Simulation summary

DFT-HSE06 run on cadmium manganese telluride (Cd4MnTe5) [#119] finished: calculated E_g^dir = 1.90 eV, calculated SOC-corrected band gap = 1.68 eV [measured: Cd4MnTe5 (alloy, F-43m): band gap 1.72 eV (UV-visible-NIR absorption edge)]